DFT results

When V2HfN (Cmc2_1) is calculated with GGA-PBEsol, the mean density of states in a window of roughly ±0.2 eV centred on EF is 0.842 states/eV per atom.
When GaAlPAs (P3m1) (+1.5% biaxial strain in the (0001) plane) is calculated with GGA-PBEsol (remark: doubtful), the static relative permittivity is 13.0.
We ran HSE06@PBE on Li2SiO3 (Cmc21) and found that its calculated E_gap is 7.06 eV.
When PtLuSi (I4_1md) is calculated with MACE-MPA-0 (machine-learned potential), the mean atomic volume is 19.4 Å3/atom.
We ran HSE on Na2WBr6 (Fm-3m) and found that its E_form is -0.88 eV per atom.
When W (Pm-3n) is calculated with r²SCAN, the calculated E_gap is 0.00 eV. Experimentally, it has a band gap of 0 eV (β, a metal, no gap).
When ordered Sn0.1Ge0.3Si0.6 (Imm2) (+2.25% [001]/[010] shear strain) is calculated with MACE-MPA-0 (machine-learned potential), the E_strained − E_unstrained is 1.367 meV atom⁻¹ and the shearing stress is 0.872 GPa.
When Ge7Si (Cm) is calculated with GGA-PBEsol, the calculated minimum direct band gap is 0.190 eV.
When C14H14N4O6 (P-1) (at 1 GPa) is calculated with rVV10, the calculated minimum direct band gap is 1.873 eV.
When LuBaP2O8 (P-3m1) is calculated with r²SCAN, the length of lattice vector a is 5.357 angstrom, the unit cell dimension c is 7.565 angstrom, the mass density is 4.436 g/cm^3, the average nearest-neighbor distance is 1.698 angstrom, the shortest O–X distance (X in the first shell) is 1.530 angstrom and the maximum first-shell bond length around oxygen is 1.534 angstrom.
When PtSnVTe6 (Cm) is calculated with HSE, the net spin moment is 0.20 μ_B/atom.
We ran PET-OMat-S (machine-learned potential) on InCa2 (Pnma) and found that its E_form is -0.37 eV per atom.
We ran r2SCAN+D3(BJ) on silver (Im-3m) (uniaxial [001] strain of +1.2%) and found that its mean atomic volume is 16.9 Å3/atom. When unstrained Ag (Fm-3m) is measured, the volume is 17.05 Å³/atom (293 K, diffraction).
We ran TM on Ge2Ga2Se5 (P-3m1) and found that its mean density of states in a window of roughly ±0.2 eV centred on EF is 0.171 states/eV per atom.
We ran r²SCAN on Nb3W4Mo (P4/mmm) (-3% uniaxial strain along [110]) and found that its mean density of states in a window of roughly ±0.2 eV centred on EF is 0.449 states/eV per atom, its E_strained − E_unstrained is 11.91 meV atom⁻¹ and its uniaxial stress σ (positive in tension) is -7.657 GPa.
We ran HSE06@PBE on SnSSe (I2_12_12_1) and found that its calculated minimum direct band gap is 2.462 eV.